Simulation summary

## gurimite (barium orthovanadate)
r2SCANh results
calculated energy band gap: 5.15 eV
lab value: band gap 3.57 eV (powder, UV-vis diffuse reflectance)

## CsMn2SnS6 (No. 63)
PBE results
formation enthalpy: -0.71 eV per atom

## CaY2HfO6 (No. 35)
HSE06 results
calculated lowest direct bandgap: 3.13 eV
ρ: 5.48 g cm⁻³
energy relative to competing phases: 299 meV/atom

## Cs2GeF6 (Fm-3m)
r2SCAN results
bulk modulus B_0: 19 GPa

## LiLa2Al3 (No. 194)
r2SCAN results
mean atomic volume: 22.8 Å^3/atom

## Be7BP3 (Amm2)
r2SCAN results
formation enthalpy: -0.22 eV per atom

## Hg3GeO2F6 (No. 164)
r2SCAN+rVV10 results
formation enthalpy: -1.76 eV per atom

## PdZrF6 (No. 148)
PBE results
ρ: 3.60 g cm⁻³
energy relative to competing phases: 0 meV/atom
E_coh: 4.84 eV per atom